{"formula": "Ca4MgAg", "sg": "P4/mmm", "case": "In substituting for Mg, 11.1% In", "xc": "GAM", "density of electronic states g(E) within roughly 0.4 eV on either side of the Fermi level [states/eV per atom]": 0.884}
{"formula": "ordered In0.4Ga0.6N", "sg": "I-4m2, No. 119", "case": "nitrogen-site arsenic (site 2 of 3), 1 of 25 replaced", "xc": "hybrid DFT (HSE06)", "theoretical largest Eg near the Fermi energy [eV]": 1.208, "theoretical electronic gap between occupied and empty levels [eV]": 1.208, "measured": "In0.4Ga0.6N (alloy, P63mc): band gap = 2.05 eV (film, optical transmission)"}
{"formula": "GeS5Sc6", "sg": "C2/m, No. 12", "case": "(010) slab, thickness t = 11.0 Å", "xc": "HSE12s", "density of electronic states g(E) within roughly 0.2 eV on either side of the Fermi level [states/eV per atom]": 0.395}
{"formula": "BFe2Rh6", "sg": "Fm-3m, No. 225", "case": "boron-site gallium, 1 of 4 replaced", "xc": "DFT (r2SCAN)", "energy of substitution [eV]": 4.51}